Calculated properties

At the HSE06 level, BaLaAsSe (R3m) shows an average volume per atom of 32.9 Å³/atom. Measurements on La2NiO4 (Cmce) find a volume of 13.47 Å³/atom (diffraction). At the PBEsol level, low-temperature orthorhombic La₂NiO₄ shows an average volume per atom of 12.9 Å³/atom.